First-principles data

At the PET-OMat-S (machine-learned potential) level, AgInGa5 (#123) (remark: doubtful: it relaxed to a cell whose proportions differ from the given one's by over 8%) shows an atomic volume of 21.1 Å3/atom.

According to HSE06, AgAlSe2O8 (#12) (external pressure of 6 GPa) has a calculated E_gap of 3.84 eV.

At the LDA level, MgCo2F6 (#162) shows a largest local spin magnetic moment μ_spin of 2.617 μB.

At the MACE-MPA-0 (machine-learned potential) level, Hf3Ru2Ni (I4/mmm) (I4/mmm order with 56% unlike pairs) shows a formation energy per atom of -0.66 eV/atom.

According to rev-vdW-DF2, Hf3Sn2Se7Te3 (#156) has an atomic volume of 27.3 Å3/atom.

At the HSE06 level, 21H-SiC (P3m1) (-1% biaxial strain in the (0001) plane) shows an electron effective mass m* of 0.48 m₀. As measured, unstrained SiC (α, wurtzite, P63mc) has an electron mass of 0.6 m_e.

At the SevenNet-l3i5 (machine-learned potential) level, Ti5CuAl4 (P4/mmm) shows an elastic tensor component C44 of 63.43 GPa, a Poisson's ratio (Voigt–Reuss–Hill average) of 0.341, a speed of sound (longitudinal, polycrystalline) of 6.074 km/s, a S-wave velocity of the polycrystalline material of 2.987 km/s and an elastic-constant Debye temperature TD of 397.7 K.

According to r²SCAN, Sc2NbB6 (P6/mmm) (+1.8% shear strain between [11-20] and [1-100]) has a DOS within ~0.2 eV of EF of 0.176 states/eV per atom, an energy relative to the unstrained structure of 2.575 meV per atom and a shearing stress (τ) of 4.788 GPa.

According to PET-MAD-S 1.6 (machine-learned potential), Hg5ZnS4TeSe (#6) has an atomic volume of 26.9 Å3/atom.

According to r²SCAN, Sc3CoIn2 (#123) (external pressure of 10 GPa) (remark: doubtful) has a largest local spin magnetic moment μ_spin of 1.258 μB.

At the r²SCAN level, V2OF5 (#5) (biaxial ε∥ = -2.4%, (001) plane) shows a longest F–neighbour distance in the first coordination sphere of 1.964 Å and a (001) out-of-plane strain of 1.197 %.

According to PET-MAD-S 1.6 (machine-learned potential), Pb3Sn2HgS6 (C2/m) has a softest optical mode frequency at q = 0 (negative if unstable) of 11.97 cm-1.

According to r2SCAN-L, Ti6O (#163) (biaxial ε∥ = +1%, (0001) plane) has a DOS within ~0.4 eV of EF of 0.842 states/eV per atom.

At the r²SCAN level, Mg2ZrMnN4 (#10) shows a density ρ of 5.040 g/cm3, a mean nearest-neighbor separation of 2.131 Å, an a-axis length of 5.274 Å, a unit-cell edge length b of 3.097 Å, a cell length c of 5.362 Å and a lattice angle β of the conventional cell of 109.4 degrees.

At the r²SCAN level, FeCuAl (P4/nmm) (spins parallel) shows a calculated E_gap of 0.00 eV.

According to PBEsol, Cu7Pb (Fm-3m) has a softest optical mode frequency at q = 0 (negative if unstable) of 58.52 cm-1.

According to r²SCAN, Cu4ZnHgGe2S2Se6 (Cm) has a formation energy per atom of -0.39 eV/atom.

At the PBEsol+SOC level, MnCoGe (P-62m) shows a magnetic moment per atom of 1.27 μB/atom. As measured, MnCoGe (orthorhombic TiNiSi-type, Pnma) has a saturation moment per atom of 1.287 μB (literature measurement).

According to TASK, LaBi2O4Cl (P4/mmm) (+1% biaxial strain in the (001) plane) has a reciprocal of the direction-averaged inverse hole effective mass of 1.222 m₀ and a median photon energy of the optical transitions of 7.831 eV.

According to PBEsol+DMFT, CaNiSi2 (Cmcm) has a maximum PM-phase persistent d-shell moment of 0.028 μB, an instantaneous d-shell moment (maximum over sites) of 0.950 μB and a quasiparticle mass enhancement of 1.068.

According to PET-OMat-S (machine-learned potential), Mn4CoAl5 (P4/mmm) has an atomic volume of 12.9 Å3/atom.

According to r²SCAN, Co3Ru2Cu2 (#12) (remark: doubtful) has an atomic volume of 12.0 Å3/atom.

According to rSCAN, CsLaGe2O6 (P4/mmm) (remark: doubtful: the gap is so narrow that the bands may be crossed or inverted) has a calculated E_gap of 0.07 eV.

At the r²SCAN level, InGaS2Se (Cm) shows a reciprocal of the direction-averaged inverse hole effective mass of 0.899 m₀, a GH of 16.31 GPa, a Young's modulus (Voigt–Reuss–Hill average) of 41.50 GPa, a Poisson's ratio (Voigt–Reuss–Hill average) of 0.272 and a speed of sound (longitudinal, polycrystalline) of 3.472 km/s.